Simulation summary

DFT (r2SCAN) predicts that AlLaO3 (P63/mmc, hexagonal) has a mean atomic volume of 13.5 Å^3/atom. In experiments on AlLaO3 (Pm-3m), the volume is 11.11 Å³/atom (diffraction).
MACE-MPA-0 (machine-learned potential) gives SrHgPBr (Pmm2) a mean atomic volume of 32.3 Å^3/atom.
DFT (PBE) gives a sheet of HfTe2 a vacuum work function of 4.75 eV.
PET-OMAD-S+D3(BJ) (machine-learned potential) gives Ge2SiN4 (Cc, monoclinic) ((001)-plane biaxial strain: +1.2%) a mean atomic volume of 10.7 Å^3/atom.
DFT (PBEsol) gives PbSc2S4 (Pnma, orthorhombic) (+2.4% (001) biaxial strain, out-of-plane dimension fixed) an orientationally averaged effective hole mass (harmonic average) of 0.591 m₀, a strain energy of 11.16 meV atom⁻¹ and an average of the two in-plane principal stresses (tension taken as positive) of 3.456 GPa.
DFT (PBE) gives Sn3AlV12 (Pmmm, orthorhombic) (+2.25% (100) biaxial strain, out-of-plane dimension fixed) a strain energy of 14.04 meV atom⁻¹ and an average of the two in-plane principal stresses (tension taken as positive) of 6.844 GPa.
revPBE+D3(BJ) predicts that Al2GaBN4 (Pm, monoclinic) has an average electron effective mass of 0.31 m₀.
DFT (LDA) predicts that Re2STe3 (P3m1, trigonal) has an average DOS within approximately ±0.2 eV of the Fermi level of 1.015 states/eV per atom.
PET-MAD-S 1.6 (machine-learned potential) predicts that Zn2SeTe (R-3m) (remark: without LO-TO splitting) has a highest phonon wavenumber at q = 0 (without LO–TO splitting) of 166 cm-1.
DFT (r2SCAN) predicts that FeNi3 (Pmmn, orthorhombic) has an average DOS within approximately ±0.2 eV of the Fermi level of 0.712 states/eV per atom, a spin polarisation near the Fermi level of -62.93 % and a largest local magnetic moment (spin contribution) of 3.114 μB. In the lab, FeNi3 (phase not stated) shows an ordered moment of 2.97 μB (for Fe, ordered alloy, order about 0.9 assumed, neutron diffraction).
PBE+D3 predicts that Al2SeS (R3m, rhombohedral) has an elastic stiffness coefficient c13 of 10.22 GPa, an elastic stiffness coefficient c33 of 37.31 GPa and an elastic stiffness coefficient c44 of 8.65 GPa.
PBE+D3(BJ) gives SnHfS2Se2 (P3m1, trigonal) ((0001)-plane biaxial strain: +3%) a strain component in the direction normal to (0001) of -1.878 %.
WC predicts that HfSi (Cmmm) has an average DOS within approximately ±0.2 eV of the Fermi level of 0.461 states/eV per atom.
DFT (PBE) gives TiAl2LaO6 (P3m1, trigonal) a mean atomic volume of 10.9 Å^3/atom.
DFT (r2SCAN) predicts that RuZrN (Pmn21, orthorhombic) has an average DOS within approximately ±0.2 eV of the Fermi level of 0.492 states/eV per atom.
DFT (r2SCAN) gives GeSiO4 (P21, monoclinic) a calculated direct band gap of 5.006 eV.
DFT (PBE) gives a sheet of WTe2 an electron affinity (EA) of 3.62 eV.
DFT (PBEsol) gives Pb2Pd2Yb (I4/mmm, tetragonal) (at a pressure of 3 GPa) a lattice parameter a of 4.861 Å, a c of 9.866 Å, a density of 11.40 g/cm³, a mean nearest-neighbour distance of 2.810 Å, a minimum distance from Pb to its nearest neighbors of 2.647 Å and a distance from lead to the furthest atom in its first coordination sphere of 2.838 Å.
DFT (r2SCAN) gives MoWS2Se2 (P-6m2, hexagonal) (-4.5% (0001) biaxial strain, out-of-plane dimension fixed) a calculated E_gap of 0.91 eV. In experiments on MoWS2Se2 (alloy, P63/mmc), the optical gap is 1.74 eV (nanostructure, UV-Vis absorbance).
r²SCAN+rVV10 gives FeBC (P63mc, hexagonal) ((11-20)-plane biaxial strain: +1%) a calculated E_gap of 0.00 eV.
DFT (PBE) predicts that HgCdSeTe (P3m1, trigonal) (remark: without LO-TO splitting) has a highest phonon wavenumber at q = 0 (without LO–TO splitting) of 163 cm-1.
PW91 gives Ta3NiSi4 (Pm) a calculated E_gap of 0.00 eV.
rev-vdW-DF2 predicts that PtCrS4 (P2/m, monoclinic) has a mean atomic volume of 17.5 Å^3/atom.
CHGNet 0.3.0 (machine-learned potential) gives AsTe (Fm-3m, cubic) (+1.6% axial strain in the [111] direction) a strain energy of 0.447 meV atom⁻¹ and a uniaxial stress (tension positive) of 0.366 GPa.
DFT (PBE) predicts that VBiCa3O7 (I4mm, tetragonal) has a mean atomic volume of 14.4 Å^3/atom.
rSCAN gives KLaMoO4 (I4mm) a calculated E_gap of 0.00 eV.
DFT (LDA) predicts that AlBNAs (P-6m2, hexagonal) has a lowest optical phonon frequency at Γ (imaginary shown as negative) of -69.82 cm-1.
DFT (PBEsol) predicts that MnFeTi4O8 (F-43m) (+2% biaxial strain in the (001) plane) has a mean atomic volume of 10.8 Å^3/atom.
DFT (PBE) gives Au3Ag3Sn2 (P-6m2) a calculated E_gap of 0.00 eV.
DFT (PBEsol) gives Y2O3 (R-3c, rhombohedral) ((0001)-plane biaxial strain: -0.75%) a strain energy of 1.538 meV atom⁻¹ and an average of the two in-plane principal stresses (tension taken as positive) of -2.300 GPa.
DFT (PBEsol) gives RuNb (P4/mmm, tetragonal) (sheared by +3.6% between the [110] and [001] axes) an average DOS within approximately ±0.2 eV of the Fermi level of 1.135 states/eV per atom, a mean carrier speed at the Fermi energy of 4.685 10⁵ m/s, a strain energy of 3.405 meV atom⁻¹ and a σ_shear of 2.020 GPa.
DFT (LDA) predicts that trigonal Te (P3121) (+3.6% biaxial strain in the (0001) plane, other dimensions held) (remark: doubtful: the gap is so narrow that the bands may be crossed or inverted) has a calculated direct band gap of 0.075 eV. When unstrained Te (hexagonal, P3121) is measured, the band gap is 0.33 eV.